Simulation summary

We ran PBE on D022 Pd3Ta and found that its a-axis lattice constant is 3.926 Å, its lattice parameter c is 8.062 Å, its ρ is 13.37 g/cm^3, its mean NN distance is 2.776 Å and its minimum atomic pair distance r_min is 2.776 Å. As measured, it has a = 3.88, c = 7.978 Å (diffraction).
When CoFeB2 [Pmc21, orthorhombic] is calculated with PBE, the a-axis lattice constant is 3.007 Å, the length of lattice vector b is 3.942 Å, the lattice parameter c is 5.295 Å, the ρ is 7.217 g/cm^3, the mean NN distance is 1.958 Å and the minimum atomic pair distance r_min is 1.818 Å.
We ran PBEsol on C substituting for N (next to 1 Mo and 3 W) in WMoN2 [P3m1] (1 in 18) and found that its a-axis lattice constant is 2.922 Å, its lattice parameter c is 6.266 Å, its average distance from the dopant site to its 4 nearest neighbors is 2.037 Å and its relative variation of the volume per atom is 0.471 %.
We ran PBE on PbSn2Si5 [Cm, monoclinic] and found that its a-axis lattice constant is 8.306 Å, its length of lattice vector b is 8.425 Å and its lattice parameter c is 6.013 Å.
We ran LDA on a Bi_Te center (next to 1 Cd and 3 Zn) in Zn5CdS3Te3 [P3m1, trigonal] (substituted fraction x = 1/9) and found that its a-axis lattice constant is 4.014 Å, its lattice parameter c is 20.27 Å, its average distance from the dopant site to its 4 nearest neighbors is 2.613 Å and its relative variation of the volume per atom is -0.073 %.
We ran LDA on Sb substituting for Si (next to 4 Al, 2 In and 3 Mg) in MgInAl2Si2 [Pmn21] (1 in 8) and found that its a-axis lattice constant is 4.016 Å, its length of lattice vector b is 7.439 Å, its lattice parameter c is 7.620 Å, its average distance from the dopant site to its 9 nearest neighbors is 2.970 Å and its relative variation of the volume per atom is 3.875 %.
We ran PBEsol on Pb2SSe [R-3m, rhombohedral] and found that its a-axis lattice constant is 4.241 Å and its lattice parameter c is 20.82 Å.
We ran PBE on a Pb_Ti center in Ti2SeS [Imm2, orthorhombic] (substituted fraction x = 1/16) and found that its a-axis lattice constant is 3.390 Å, its length of lattice vector b is 6.752 Å, its lattice parameter c is 5.870 Å, its average distance from the dopant site to its 6 nearest neighbors is 2.787 Å and its relative variation of the volume per atom is 4.522 %.
When AuSrSi3 [I4mm, tetragonal] is calculated with r²SCAN, the a-axis lattice constant is 4.415 Å and the lattice parameter c is 9.957 Å. In experiments on it, a = 4.409, c = 9.947 Å.
When Sb substituting for Mg (site 1 of 2) in MgZnO2 [P3m1] (1 in 8) is calculated with PBE, the a-axis lattice constant is 3.347 Å, the lattice parameter c is 10.53 Å, the average distance from the dopant site to its 4 nearest neighbors is 2.184 Å and the relative variation of the volume per atom is 3.947 %.
We ran PBE on MoP [P3m1] (under -0.8% of biaxial strain in the (0001) plane) and found that its a-axis lattice constant is 3.215 Å and its lattice parameter c is 3.211 Å.
We ran r²SCAN on In2Ga2AlP5 [Cm] and found that its a-axis lattice constant is 13.18 Å, its length of lattice vector b is 3.979 Å and its lattice parameter c is 9.772 Å.
We ran PBEsol on CdMgSSe [P3m1] and found that its a-axis lattice constant is 4.173 Å, its lattice parameter c is 6.737 Å, its ρ is 4.050 g/cm^3, its mean NN distance is 2.497 Å and its mean Mg–neighbor distance (4 nearest neighbors) is 2.526 Å.
We ran PBEsol on AlInNaK [I-4m2, tetragonal] and found that its a-axis lattice constant is 5.245 Å, its lattice parameter c is 7.405 Å, its ρ is 3.324 g/cm^3, its mean NN distance is 3.210 Å, its mean Na–neighbor distance (8 nearest neighbors) is 3.210 Å and its mean K–neighbor distance (8 nearest neighbors) is 3.210 Å.
When Bi2GdO4I [P4/mmm, tetragonal] is calculated with PBEsol, the a-axis lattice constant is 3.918 Å, the lattice parameter c is 9.508 Å, the ρ is 8.718 g/cm^3, the mean NN distance is 2.430 Å and the mean I–neighbor distance (20 nearest neighbors) is 3.772 Å. Experiment gives it a = 3.926, c = 9.578 Å (diffraction).
We ran PBE on a Cd_Al center in zinc-blende aluminum phosphide (substituted fraction x = 1/27) and found that its a-axis lattice constant is 5.521 Å, its average distance from the dopant site to its 4 nearest neighbors is 2.534 Å and its relative variation of the volume per atom is 0.782 %.
We ran PBEsol on a P_O center (site 5 of 8) in Ti3HfO8 [Pm, monoclinic] (substituted fraction x = 1/16) and found that its a-axis lattice constant is 5.839 Å, its length of lattice vector b is 3.723 Å, its lattice parameter c is 9.448 Å, its average distance from the dopant site to its 3 nearest neighbors is 2.636 Å and its relative variation of the volume per atom is -1.906 %.
We ran PBE+D3(BJ) on a Cl_S center (site 1 of 2) in Al2SeS [R3m, rhombohedral] (substituted fraction x = 1/8) and found that its a-axis lattice constant is 3.638 Å, its lattice parameter c is 48.04 Å, its average distance from the dopant site to its 3 nearest neighbors is 2.584 Å and its relative variation of the volume per atom is 0.275 %.
When 1T-SnSe2 [P-3m1] is calculated with PBE+D3(BJ), the a-axis lattice constant is 3.846 Å and the lattice parameter c is 5.977 Å. Experiment gives it a = 3.83 Å (CdI2-type layered, single crystal, HRTEM).
We ran r²SCAN on a Sc_Nb center (site 2 of 2) in NbSiC2 [P3m1, trigonal] (substituted fraction x = 1/8) and found that its a-axis lattice constant is 3.220 Å, its lattice parameter c is 10.98 Å, its average distance from the dopant site to its 4 nearest neighbors is 2.143 Å and its relative variation of the volume per atom is 0.615 %.
We ran PBE+D3(BJ) on a Bi_Te center in Ga2In2Se3Te [P3m1, trigonal] (substituted fraction x = 1/4) and found that its a-axis lattice constant is 3.936 Å, its lattice parameter c is 16.78 Å, its average distance from the dopant site to its 3 nearest neighbors is 2.917 Å and its relative variation of the volume per atom is -0.270 %.
We ran PBE on an I_Se center in ferroselite (iron diselenide) (substituted fraction x = 1/16) and found that its a-axis lattice constant is 4.876 Å, its length of lattice vector b is 5.826 Å, its lattice parameter c is 3.623 Å, its average distance from the dopant site to its 4 nearest neighbors is 2.564 Å and its relative variation of the volume per atom is 2.946 %.
When MgCuSn [F-43m] is calculated with PBE, the a-axis lattice constant is 6.248 Å. Experiment gives it a = 6.22 Å.
When F substituting for O (next to 1 Nb and 2 V) in Nb2WVO8 [P2/m] (12.5% F) is calculated with LDA, the a-axis lattice constant is 4.882 Å, the length of lattice vector b is 2.751 Å, the lattice parameter c is 9.718 Å, the average distance from the dopant site to its 3 nearest neighbors is 2.102 Å and the relative variation of the volume per atom is 1.002 %.
When a Zn_Co center in PdCo2 [P-3m1, trigonal] (dopant: Zn, 5.56%) is calculated with PBE, the a-axis lattice constant is 2.638 Å, the lattice parameter c is 6.312 Å, the average distance from the dopant site to its 12 nearest neighbors is 2.646 Å and the relative variation of the volume per atom is 0.852 %.
When a B_Si center in silicon-I (substituted fraction x = 1/32) is calculated with PBE, the a-axis lattice constant is 5.414 Å, the average distance from the dopant site to its 4 nearest neighbors is 2.072 Å and the relative variation of the volume per atom is -2.935 %.
We ran PBE on NiFeCeSi [Cmcm, orthorhombic] and found that its a-axis lattice constant is 3.979 Å, its length of lattice vector b is 16.48 Å, its lattice parameter c is 3.983 Å, its ρ is 7.192 g/cm^3, its mean NN distance is 2.480 Å and its minimum atomic pair distance r_min is 2.273 Å.
When a Pt_Fe center (12-fold site) in diiron arsenide [P4/nmm, tetragonal] (substituted fraction x = 1/16) is calculated with r²SCAN, the a-axis lattice constant is 3.850 Å, the lattice parameter c is 5.785 Å, the average distance from the dopant site to its 12 nearest neighbors is 2.662 Å and the relative variation of the volume per atom is 2.137 %.
We ran PBE on F substituting for S in rock-salt SrS [Fm-3m] (1 in 16) and found that its a-axis lattice constant is 6.029 Å, its average distance from the dopant site to its 6 nearest neighbors is 3.029 Å and its relative variation of the volume per atom is -1.319 %.
When a Ge_Sb center in AlInNSb [R3m, rhombohedral] (substituted fraction x = 1/7) is calculated with PBE, the a-axis lattice constant is 3.895 Å, the lattice parameter c is 19.88 Å, the average distance from the dopant site to its 4 nearest neighbors is 2.521 Å and the relative variation of the volume per atom is -2.261 %.
When a Sb_Te center (site 1 of 3) in Mo4S2Se3Te3 [P3m1, trigonal] (substituted fraction x = 1/9) is calculated with rev-vdW-DF2, the a-axis lattice constant is 3.337 Å, the lattice parameter c is 26.57 Å, the average distance from the dopant site to its 3 nearest neighbors is 2.803 Å and the relative variation of the volume per atom is -0.527 %.
We ran PBE on vanadium incorporated on the titanium sublattice (next to 4 C and 2 N) in Ti5C2N3 [C2/m, monoclinic] (substituted fraction x = 1/15) and found that its a-axis lattice constant is 10.01 Å, its length of lattice vector b is 3.014 Å, its lattice parameter c is 7.405 Å, its average distance from the dopant site to its 6 nearest neighbors is 2.129 Å and its relative variation of the volume per atom is -0.755 %.